First-principles data

4H-germanium carbide / DFT (LDA) / calculated smallest direct gap 3.797 eV
YScAlN₃ in Cm / DFT-PBEsol / calculated smallest direct gap 0.601 eV
As₂Sb₂SeTe₅, two-dimensional (2D) nanosheet / hybrid DFT (HSE06) / calculated smallest direct gap 0.806 eV
ScInGaAlS₆ in R3, -1.5% isotropic strain within the (112̄0) plane / PBE0 / calculated smallest direct gap 3.453 eV
gamma-lithium phosphate / hybrid DFT (HSE06) / calculated smallest direct gap 7.815 eV [measured: optical gap = 8.37 eV (single crystal, 78 K, optical absorption edge at K = 100 cm-1)]
B1 lithium chloride, +2% isotropic strain within the (001) plane / HSE06@PBE / calculated smallest direct gap 7.611 eV [measured: unstrained LiCl (Fm-3m): band gap = 9.4 eV]
Sr₂TiSnO₆ in I4/m, -1.5% isotropic strain within the (100) plane / DFT-PBEsol / calculated smallest direct gap 3.188 eV
YSi2TaO8 in I-4m2 / PBE0@PBE / calculated smallest direct gap 6.249 eV
CdHfSb2 in P3m1 / DFT-PBE / calculated smallest direct gap 0.235 eV
Li8SiO6 in P63cm / DFT (r2SCAN) / calculated smallest direct gap 5.236 eV
layered lithium cobalt oxide in R3̄m / vdW-DF2 / calculated smallest direct gap 1.057 eV
Sn₃PbO₄, two-dimensional (2D) nanosheet / HSE06@PBE / calculated smallest direct gap 3.776 eV
ordered Sn₀.₅Si₀.₅C in P3m1 / GW (G0W0@PBEsol) / calculated smallest direct gap 2.733 eV
3R-molybdenum disulfide in R3m, +1.6% strain applied along the [112̄0] axis / hybrid DFT (HSE06) / calculated smallest direct gap 2.166 eV
ordered Sn₀.₅Si₀.₅O₂ in Imm2 / DFT-PBE / calculated smallest direct gap 2.515 eV
HfZrSn₂S₈ in P3m1, +1.6% isotropic strain within the (0001) plane / HSE06@PBE / calculated smallest direct gap 2.568 eV
Ga2AlPAs2 in Imm2, +0.5% biaxial strain in the (001) plane / HSE06@PBE / calculated smallest direct gap 1.803 eV
cubic La2O3 in Ia-3, +2.4% biaxial strain in the (111) plane, other dimensions held / HSE06@PBE / calculated smallest direct gap 5.231 eV [measured: La2O3 (C-form, Ia-3): optical gap = 5.6 eV (film, onset of strong absorption, UV absorption edge)]
In₅Ga₃Se₆S₂ in P3m1 / HSE06@PBE / calculated smallest direct gap 1.161 eV
O3-sodium cobalt oxide in R3̄m / DFT-PBE (remark: doubtful) / calculated smallest direct gap 0.975 eV
SnGe₇S₂Se₆ in Pm, -1.6% isotropic strain within the (001) plane / PBE0@PBE / calculated smallest direct gap 1.816 eV
SnPtSe₄ in P2/m, +1% isotropic strain within the (100) plane / DFT (LDA) (remark: doubtful: the gap is so narrow that the bands may be crossed or inverted) / calculated smallest direct gap 0.391 eV
zinc germanium nitride (ZnGeN₂) in R3̄m / GW (G0W0@PBE) / calculated smallest direct gap 1.882 eV [measured: ZnGeN2 (beta-NaFeO2-type orthorhombic, Pna21): band gap = 3.4 eV (powder, UV-vis diffuse reflectance)]
wurtzite ZnO in P63mc / HSEsol / calculated smallest direct gap 2.307 eV [measured: band gap = 3.2 eV (wurtzite)]
PbMg₄Se₅ in Imm2, fixed PbCd₄Se₅ cell / vdW-DF2 / calculated smallest direct gap 1.939 eV
HfTi3O8 in P2, +3% biaxial strain in the (001) plane / r²SCANh / calculated smallest direct gap 3.942 eV
ordered Mg₀.₂₅Zn₀.₇₅O in Cm, +5.4% shear deformation between [010] and [100] / mBJ / calculated smallest direct gap 3.074 eV [measured: Mg0.25Zn0.75O (alloy, P63mc): band gap = 3.83 eV (film, optical absorption)]
alpha-quartz-type gallium arsenate, under uniaxial strain of -2.4% in the [112̄0] direction, other dimensions fixed / HSE06@PBE / calculated smallest direct gap 5.202 eV
zinc blende boron phosphide / hybrid DFT (HSE06) / calculated smallest direct gap 4.357 eV [measured: BP (F-43m): smallest direct gap = 4.25 eV (film, photo- and electroreflectance)]
ordered Al₀.₅Ga₁.₅O₃ in Cm / HSEsol / calculated smallest direct gap 4.316 eV [measured: Al0.5Ga1.5O3 (alloy, monoclinic beta, C2/m): band gap = 5.15 eV (film, XPS energy loss onset)]
Hg₂GeSe₄ in I4̄ / HSE06@PBE / calculated smallest direct gap 1.171 eV [measured: band gap = 1.17 eV (powder, UV-vis diffuse reflectance)]
ordered Ga₀.₅Al₀.₅N in R3̄m, fixed ScAlN₂ cell / DFT-PBE / calculated smallest direct gap 2.043 eV